DFT results

Within DFT-PBEsol, the (100) surface of WMoO4 (Cmmm) (7.0 Å film) is found to have an average nearest-neighbor distance ⟨dNN⟩ of 1.920 angstrom, a z_max − z_min of the slab's atomic positions of 6.973 angstrom and a shortest interatomic contact of 1.832 angstrom.

Within hybrid DFT (HSE06), a 2D sheet of Ni2PS6Sb (P31m, #157) (1L) is found to have a largest on-site spin moment of 1.163 Bohr magnetons.

Within DFT (LDA), a sheet of Fe6SSe5 (Pm) (1 layer) (remark: doubtful) is found to have a calculated bandgap energy of 0.0 eV.

In experiments on PbI2 (P63mc), the optical gap is 2.58 eV (nanostructure, 3 layers, 3 nm, 4 K, exciton photoluminescence peak wavelength). A sheet of 4H-PbI2 (P63mc) (2 layers) was studied in PBE+D3(BJ), where its calculated bandgap energy equals 2.4 eV.

Cd5HgS3SeTe2 (Pm, #6) was studied in Stillinger-Weber (force field), where its B0 equals 53 GPa.

Within revTPSS, sulfur-site iodine (next to 6 Mg) in Cd4Mg2S3Se3 (P-3m1, #164) (substitution level 1/9) is found to have a density of states N(E) averaged over approximately EF ± 0.4 eV of 0.056 states/eV per atom.

Within DFT (LDA), the (110) surface of monoclinic CoGe (C2/m) (10.6 Å film) is found to have a density of states N(E) averaged over approximately EF ± 0.2 eV of 0.771 states/eV per atom.

When ZrN (Fm-3m) is measured, the work function is 3.9 eV. Within WC, a (10-10)-oriented surface of ZrN (zirconium nitride) (P6_3/mmc, #194) (8.3-Å-thick slab) is found to have a work function φ of 2.6 eV.